## PbRhTa in F-43m, at the lattice parameters of TaRhSn
DFT (PBEsol) results
theoretical energy band gap: 1.15 eV

## InSbSe3 in P2_1/m
mBJ results
theoretical energy band gap: 0.35 eV
lab value: InSbSe3 (Pnma): band gap 0.92 eV (optical measurement)